{"formula": "NV⁻ center in 3C-SiC with Sn at the cap site under (+1.6, +0.4, 0)% strain", "xc": "Our DFT code (PBE, 216 sites)", "zero-field splitting D [MHz]": 825.5, "transverse zero-field splitting E [MHz]": 111}
{"formula": "trigonal CaBe2P2", "sg": "P-3m1", "xc": "r2SCAN+rVV10", "density [g/cm^3]": 2.51, "energy above the convex hull of competing phases [meV atom⁻¹]": -124, "atomization energy per atom [eV per atom]": 4.28}
{"formula": "monoclinic chromium(II) chloride (CrCl2)", "sg": "C2/m", "xc": "r2SCAN+rVV10", "energy per unit area required to peel a layer from the bulk [meV/Å²]": 12.6, "exfoliation energy without dispersion correction [meV/Å²]": 2.0}
{"formula": "spinel magnesium gallate", "case": "ion: Mg, by: vacancy, directions: 1", "xc": "r2SCAN (on a learned potential's structures, which DFT didn't relax again where its forces were small, with any size correction from that potential's own relaxations)", "Mg migration energy Em (vacancy mechanism) [eV]": 0.48}
{"formula": "monoclinic InHf2SbO8", "sg": "Pc", "xc": "DFT-r2SCAN", "volume [Å3/atom]": 12.2}
{"formula": "trigonal MgSc3W6N12", "sg": "P312", "xc": "DFT-r2SCAN", "compression modulus [GPa]": 270}
{"formula": "Pt/Ir/Pd(111) (ε = −1.2%)", "xc": "VASP (RPBE)", "d-band center [eV]": -2.34, "energy of the most favorable exchange with the second layer [eV]": 0.23, "OH scaling-relation residual [eV]": 0.07, "overpotential for O₂ reduction [V]": 0.625, "HER overpotential [V]": 0.16}
{"formula": "TlHgAsS3", "sg": "Cmce", "case": "(001) surface", "xc": "r2SCAN+rVV10", "semilocal ionization energy [eV]": 4.78, "E_vac − E_CBM (semilocal DFT) [eV]": 3.25}
{"formula": "monoclinic K3W2Co4As6", "sg": "C2/m", "xc": "DFT-r2SCAN", "largest local moment [μB]": 1.31, "saturation magnetic polarisation Js [T]": 0.00, "unsigned degree of spin polarisation at EF [%]": 0.0, "energy of the lowest non-ferromagnetic order relative to the ferromagnetic state [meV per magnetic atom]": -12}
{"formula": "SrCaTi2O6", "sg": "Pmn21", "xc": "DFT-r2SCAN", "density [g/cm^3]": 4.58, "energy above the convex hull of competing phases [meV atom⁻¹]": 14, "atomization energy per atom [eV per atom]": 6.47}
{"formula": "rhombohedral strontium hexafluorosilicate (SrSiF6)", "sg": "R-3m", "xc": "r2SCAN+U ΔSCF, scaled to measurement", "estimated lowest Eu²⁺ 4f→5d absorption energy [eV]": 4.04}
{"formula": "monoclinic sodium orthosilicate (Na4SiO4)", "sg": "C2/c", "case": "substitutional F on the O site", "xc": "the study of a defect in HSE06 (on r2SCAN's structures)", "HSE06 donor level below the CBM [eV]": 0.58, "defect acceptor charge transition level (CTL) relative to EV from the HSE06 hybrid functional [eV]": 4.33, "deepest defect transition level measured from the nearer of the VBM and CBM (HSE06) [eV]": 0.58}
{"formula": "rhombohedral K3ThSbO6", "sg": "R-3c", "xc": "a hybrid's calculation of manganese's light (HSE06 ΔSCF on r2SCAN+U's structure, scaled to measurement)", "E(²E) of Mn⁴⁺ [eV]": 1.76}
{"formula": "orthorhombic BaNdAgS3", "sg": "Cmcm", "xc": "r2SCAN+rVV10", "volume [Å3/atom]": 25.2}
{"formula": "Al2O3: α-Al2O3 with 2 C, 1 O and 1 Si added, and 3 Al removed, in charge state +1, structure 1e4a0c", "xc": "DFT-r2SCAN", "E_rel (start = 0) [eV]": -0.43}
{"formula": "rhombohedral yttrium fluorosulfide (YSF)", "sg": "R-3m", "xc": "DFT-r2SCAN", "density [g/cm^3]": 3.97, "atomization energy per atom [eV per atom]": 5.97, "measured": "YSF (hexagonal β, P63/mmc): density 3.93 g/cm³ (293 K, directly measured, not X-ray, direct density measurement)"}